[r2SCAN meta-GGA] CdF₄V (I4₁md) (remark: the magnetic order is undecided): largest site-resolved magnetic moment = 2.26 Bohr magnetons, Js = 0.42 T, E(lowest non-FM order) − E(FM) = 1 meV per magnetic atom
[r²SCAN+rVV10] chromium(III) borate (R-3c): largest site-resolved magnetic moment = 2.44 Bohr magnetons, Js = 0.00 T, E(lowest non-FM order) − E(FM) = -4 meV per magnetic atom
[DFT (PBE)] GdZn₂ (Imma): largest site-resolved magnetic moment = 7.06 Bohr magnetons, Js = 1.39 T, absolute DOS spin polarization at EF = 20 %, E(lowest non-FM order) − E(FM) = 7 meV per magnetic atom
[r2SCAN meta-GGA] GdRh3Si2 (P6/mmm): largest site-resolved magnetic moment = 7.08 Bohr magnetons, Js = 0.86 T, absolute DOS spin polarization at EF = 2 %, E(lowest non-FM order) − E(FM) = 5 meV per magnetic atom
[r²SCAN+U+rVV10] AsCo₂FO₄ (I4₁/amd): largest site-resolved magnetic moment = 2.62 Bohr magnetons, Js = 0.00 T, E(lowest non-FM order) − E(FM) = -11 meV per magnetic atom
[r²SCAN+U] Ca5Mn4O10 (C2/m): largest site-resolved magnetic moment = 4.10 Bohr magnetons, Js = 0.00 T, E(lowest non-FM order) − E(FM) = -16.4 meV per magnetic atom
[r²SCAN+U] CrOF (Pnma): largest site-resolved magnetic moment = 2.31 Bohr magnetons, Js = 0.00 T, E(lowest non-FM order) − E(FM) = -13 meV per magnetic atom
[r²SCAN+U] BaNi₄O₈ (R-3m): largest site-resolved magnetic moment = 1.68 Bohr magnetons, Js = 0.00 T, E(lowest non-FM order) − E(FM) = -1 meV per magnetic atom
[r²SCAN+U] Cs₂MnO₆W (P-6m2): largest site-resolved magnetic moment = 2.51 Bohr magnetons, Js = 0.00 T, E(lowest non-FM order) − E(FM) = -108 meV per magnetic atom
[r2SCAN meta-GGA] Zr2Pt3Al (R-3m): largest site-resolved magnetic moment = 0.35 Bohr magnetons, Js = 0.12 T, absolute DOS spin polarization at EF = 8 %, E(lowest non-FM order) − E(FM) = 5 meV per magnetic atom
[r2SCAN meta-GGA] Be₂IrOsU (P4/nmm): largest site-resolved magnetic moment = 1.79 Bohr magnetons, Js = 0.27 T, absolute DOS spin polarization at EF = 46 %, E(lowest non-FM order) − E(FM) = 34 meV per magnetic atom
[r²SCAN+U] Cl₆MnPdRb₂ (P4/mmm): largest site-resolved magnetic moment = 4.43 Bohr magnetons, Js = 0.00 T, absolute DOS spin polarization at EF = 0.0 %, E(lowest non-FM order) − E(FM) = -63 meV per magnetic atom
[r2SCAN meta-GGA] Sr2VH2O2 (I4/mmm): largest site-resolved magnetic moment = 1.89 Bohr magnetons, Js = 0.00 T, absolute DOS spin polarization at EF = 0.0 %, E(lowest non-FM order) − E(FM) = -148 meV per magnetic atom
[r2SCAN meta-GGA] HLuMn₂O₆ (Cm): largest site-resolved magnetic moment = 2.41 Bohr magnetons, Js = 0.00 T, E(lowest non-FM order) − E(FM) = -23 meV per magnetic atom
[PBE+U] HMnO₃P (R-3): largest site-resolved magnetic moment = 4.28 Bohr magnetons, Js = 0.00 T, E(lowest non-FM order) − E(FM) = -63 meV per magnetic atom
[r²SCAN+rVV10] AlO₆OsSr₂ (C2): largest site-resolved magnetic moment = 1.12 Bohr magnetons, Js = 0.00 T, E(lowest non-FM order) − E(FM) = -254 meV per magnetic atom
[r2SCAN meta-GGA] CuK₂O₂ (Ibam): largest site-resolved magnetic moment = 0.59 Bohr magnetons, Js = 0.00 T, E(lowest non-FM order) − E(FM) = -13 meV per magnetic atom
[r2SCAN meta-GGA] Cu₂LaLiO₄ (P4₂/mmc): largest site-resolved magnetic moment = 0.55 Bohr magnetons, Js = 0.00 T, E(lowest non-FM order) − E(FM) = -50 meV per magnetic atom
[r2SCAN meta-GGA] Na3Mn2O4 (C2) (remark: the magnetic order is undecided): largest site-resolved magnetic moment = 3.75 Bohr magnetons, Js = 0.10 T, E(lowest non-FM order) − E(FM) = -130.3 meV per magnetic atom
[r²SCAN+U] iron(III) oxybromide (Pca2₁): largest site-resolved magnetic moment = 3.71 Bohr magnetons, Js = 0.00 T, E(lowest non-FM order) − E(FM) = -189 meV per magnetic atom
[PBE+U] inverse spinel FeMn₂O₄ (Imma): largest site-resolved magnetic moment = 3.96 Bohr magnetons, Js = 0.00 T, E(lowest non-FM order) − E(FM) = -100 meV per magnetic atom [measured: FeMn2O4 (spinel): saturation moment per atom = 0.221 μB]
[r2SCAN meta-GGA] As₂Ba₃Mn₂Te₂ (I4/mmm): largest site-resolved magnetic moment = 3.97 Bohr magnetons, Js = 0.00 T, E(lowest non-FM order) − E(FM) = -430.8 meV per magnetic atom
[r2SCAN meta-GGA] PdSnTh (Pnma): largest site-resolved magnetic moment = 0.08 Bohr magnetons, Js = 0.03 T, absolute DOS spin polarization at EF = 40 %, E(lowest non-FM order) − E(FM) = 5 meV per magnetic atom
[r²SCAN+U] AsLiMn₂O₆ (P-1): largest site-resolved magnetic moment = 3.26 Bohr magnetons, Js = 0.00 T, E(lowest non-FM order) − E(FM) = -37 meV per magnetic atom
[r2SCAN meta-GGA] YbYH3 (Fd-3m): largest site-resolved magnetic moment = 0.25 Bohr magnetons, Js = 0.16 T, absolute DOS spin polarization at EF = 63 %, E(lowest non-FM order) − E(FM) = 10 meV per magnetic atom
[HSE06 hybrid DFT] dicalcium cuprate (Immm): largest site-resolved magnetic moment = 0.64 Bohr magnetons, Js = 0.00 T [measured: ordered moment = 0.09 μB (quasi one-dimensional corner-sharing Cu-O chain structure, single crystal, for Cu, zero-field muon spin relaxation)]
[r2SCAN meta-GGA] MnB2O4 (I-4): largest site-resolved magnetic moment = 4.13 Bohr magnetons, Js = 0.00 T, E(lowest non-FM order) − E(FM) = -22 meV per magnetic atom
[r2SCAN meta-GGA] Sc5Mg (R-3m): largest site-resolved magnetic moment = 0.67 Bohr magnetons, Js = 0.33 T, absolute DOS spin polarization at EF = 11 %, E(lowest non-FM order) − E(FM) = 28 meV per magnetic atom
[r²SCAN+U] Cl₆Co₂Tl (P-31m): largest site-resolved magnetic moment = 2.66 Bohr magnetons, Js = 0.29 T, absolute DOS spin polarization at EF = 8 %, E(lowest non-FM order) − E(FM) = 9 meV per magnetic atom
[DFT (PBE)] MoMn3B4 (Pm): largest site-resolved magnetic moment = 2.04 Bohr magnetons, Js = 0.99 T, absolute DOS spin polarization at EF = 31 %, E(lowest non-FM order) − E(FM) = 30 meV per magnetic atom
[r²SCAN+U] Mn₄O₇Y₂ (C2/m): largest site-resolved magnetic moment = 4.17 Bohr magnetons, Js = 0.00 T, E(lowest non-FM order) − E(FM) = -40 meV per magnetic atom
[PBE+U] F₇Fe₂ (Imma): largest site-resolved magnetic moment = 4.02 Bohr magnetons, Js = 0.08 T, E(lowest non-FM order) − E(FM) = -62 meV per magnetic atom